DFT results

1. MgTe in F-43m, +0.8% biaxial strain in the (001) plane: HSE06 calculated lowest direct bandgap 3.199 eV [measured: unstrained MgTe (F-43m): band gap = 3.6 eV]
2. KSc2NbO6 in #146: r2SCAN+D3(BJ) calculated lowest direct bandgap 3.945 eV
3. Cs2HgPo2 in C2/m, +1.5% uniaxial strain along [001], other dimensions held: B1WC calculated lowest direct bandgap 1.956 eV
4. MgZn2S3 in #156, at 1 GPa: PBEsol calculated lowest direct bandgap 2.314 eV
5. TlInSeCl6 in I-4, on the lattice of TlInSeBr6: HSE06 calculated lowest direct bandgap 3.637 eV
6. PTO (PbTiO3) in #74, on the lattice of PbHfO3: HSE06 calculated lowest direct bandgap 3.042 eV
7. RbKMgH4 in #107: HSE06 calculated lowest direct bandgap 4.717 eV
8. ScGaN2 in R-3m, +1% uniaxial strain along [0001]: HSE06 calculated lowest direct bandgap 4.097 eV